HgCd2SSe2 (space group P3m1), on the lattice of HgZn2SSe2 / Hartree-Fock / theoretical E_g^dir: 7.107 eV
GeSr2 (space group Fm-3m, no. 225), -0.5% uniaxial strain along [111] / DFT-PBEsol / theoretical band gap E_g: 0.25 eV
MoO4Sn (space group P213, no. 198), -1.5% biaxial strain in the (001) plane / DFT-PBEsol / softest optical mode frequency at q = 0 (negative if unstable): 50.53 cm-1 / orientationally averaged electronic relative permittivity ε_r,∞: 4.872 / long-wavelength refractive index n_∞ averaged over polarisation directions: 2.207
BrCa2H3 (space group P-3m1, no. 164) / SOGGA / average volume per atom: 14.3 Å^3/atom
C6N6O3 (space group P63/m, no. 176), at 1 GPa / rVV10 / softest optical mode frequency at q = 0 (negative if unstable): 69.60 cm-1
LaSSeTl (space group P-6m2, no. 187) / SevenNet-l3i5 (machine-learned potential) / c44: 11.87 GPa / ν_VRH: 0.320 / isotropic aggregate V_P: 3.056 km s⁻¹ / transverse acoustic velocity v_T in polycrystalline form: 1.574 km s⁻¹ / Debye temperature Θ_D from the average sound velocity: 166.8 K
Ni2SbSn (space group R-3m, no. 166) / DFT-PBEsol / softest optical mode frequency at q = 0 (negative if unstable): 106.0 cm-1
Y2OH4 (space group R-3m) / HSEsol / theoretical E_g^dir: 1.795 eV / harmonic average of the effective mass of holes over crystal directions: 0.119 m_e / G_VRH: 70.58 GPa / VRH Young's modulus: 176.0 GPa / c11: 242.5 GPa / c12: 91.18 GPa
F6KOs (space group R-3m, no. 166) / DFT-PBEsol / net magnetization: 0.38 μ_B/atom
Bi4Sb2S3 (space group P-3m1) / DFT (LDA) (remark: without LO-TO splitting) / highest-frequency Γ mode without LO–TO splitting: 219 cm-1
hcp Fe (space group P63/mmc), -1.5% biaxial strain in the (11-20) plane / PET-OMat-S (machine-learned potential) / average volume per atom: 10.0 Å^3/atom [measured: unstrained Fe (Im-3m): volume 11.77 Å³/atom (300 K, diffraction)]
TaV (space group P4/nmm, no. 129) / revTPSS / DOS near E_F (about ±0.2 eV): 1.530 states/eV per atom / mean magnitude of the group velocity on the Fermi surface: 3.978 10⁵ m/s